First-principles data

r2SCAN predicts that Zr3W3Bi2 (space group R32) (remark: doubtful: it includes the strain energy of another functional's geometry) has a formation energy from the elements of 0.3 eV atom⁻¹. PET-OMAD-S (machine-learned potential) predicts that trigonal In$_{2}$Ga$_{3}$AsN$_{6}$ (space group P3m1) has a minimum optical phonon frequency ω$_{min}$ at the Γ point (imaginary modes negative) of 48.60 cm^-1. PBE predicts that hexagonal LaY (space group P-6m2) (+3.6% biaxial strain parallel to (0001)) has an atomic volume of 37 Å³ per atom. PET-MAD-S 1.6 (machine-learned potential) gives monoclinic ordered CuCl$_{0.25}$I$_{0.75}$ (space group Cm) (under +3.6% shear between [001] and [010]) a strain energy of 1.314 meV per atom and a σ$_{shear}$ of 0.472 GPa. SCAN gives SrGeTeS6 (space group P-31m) (remark: doubtful: it includes the strain energy of another functional's geometry) an energy relative to the ordered P312 structure of 77.90 meV per atom. HSE06@PBE predicts that monoclinic Al$_{2}$SiO$_{5}$ (space group C2/c) has a calculated direct gap E$_{g}$,dir of 7.791 eV. As measured, Al2SiO5 (Pnma) has a band gap of 9.1 eV (single crystal, XPS valence edge plus core-level electron energy loss onset). PBE+U gives monoclinic Mg$_{2}$Mn$_{3}$O$_{5}$ (space group C2/m) a maximum local spin moment of 4.590 μ_B. PBEsol predicts that monoclinic AlB$_{5}$N$_{4}$As$_{2}$ (space group Cm) has an atomic volume of 12 Å³ per atom. PBE gives CdSeO4 (space group Cmcm) (+0.75% uniaxial strain along [100]) a calculated direct gap E$_{g}$,dir of 2.040 eV. LDA predicts that hexagonal VSiC$_{2}$ (space group P6$_{3}$mc) (-0.75% [1-100] uniaxial strain) has an average DOS within approximately ±0.2 eV of the Fermi level of 0.517 states/eV per atom. MACE-MPA-0+D3(BJ) (machine-learned potential) predicts that tetragonal KLaHf$_{2}$O$_{6}$ (space group I-42m) (+3% [001] uniaxial strain) has a minimum optical phonon frequency ω$_{min}$ at the Γ point (imaginary modes negative) of -75.99 cm^-1. GW (G0W0 from PBEsol) predicts that cubic B$_{4}$P$_{3}$N (space group P-43m) has a calculated direct gap E$_{g}$,dir of 1.313 eV.